Simulation summary

formula & space group & system & experimental value & method & calculated Eg (direct) [eV] \\
\hline
Zn2TiGeO6 & R3 & - & - & mBJ & 3.852 \\
RbI & P63/mmc & at 1 GPa, started as wurtzite & RbI (NaCl structure, Fm-3m) at ambient pressure: band gap = 6.15 eV & GGA-PBEsol & 3.842 \\
β-CuCl & - & - & CuCl (F-43m): band gap = 3.4 eV & GGA-PBEsol & 0.435 \\
beta-ZrNCl & - & at 1.5 GPa & ZrNCl (R-3m) at ambient pressure: smallest direct gap = 3.4 eV (at an unstated temperature, by optical absorption) & PBE+D3(BJ) & 2.157 \\
B1 SrTe & - & +3% biaxial strain in the (001) plane, other dimensions held & unstrained SrTe (Fm-3m): smallest direct gap = 3.6 eV (optical spectroscopy) & GW (G0W0@PBE) & 3.757 \\
ordered PbS0.5Se0.5 & Pmmn & at 1.5 GPa & PbS0.5Se0.5 (alloy, Fm-3m) at ambient pressure: band gap = 0.33 eV (300 K) & GLLB-SC & 1.019 \\
ordered InSe0.5S0.5 & - & free-standing 2D crystal & - & WC & 1.857 \\
ordered SnGe0.5Si1.5N4 & Pm & -1% biaxial strain in the (001) plane & - & GGA-PBE & 2.164 \\
TiF4 & I4/mmm & - & - & PBE0 & 5.814 \\
Ge2BiGaS5 & P3m1 & - & - & GW (G0W0@PBE) & 0.770 \\
ordered SrTi0.5Zr0.5O3 & P4/mmm & on the lattice of Sr2HfZrO6 & - & WC & 2.025 \\
ordered WSe1.25Te0.75 & Pm & - & - & HSEsol & 1.391 \\
ordered Si0.5Ge2.5N4 & I-4 & +2% biaxial strain in the (001) plane, other dimensions held & - & GGA-PBE & 1.591 \\
19H-SiC & P3m1 & - & SiC (cubic, F-43m): smallest direct gap = 6.0 eV (300 K) & GGA-PBE & 3.096 \\
ReSTe & F-43m & - & - & HSE06 & 1.124 \\
ordered MgSi0.5Ge0.5O3 & R3 & +0.5% biaxial strain in the (0001) plane & - & PBE0@PBE & 7.561 \\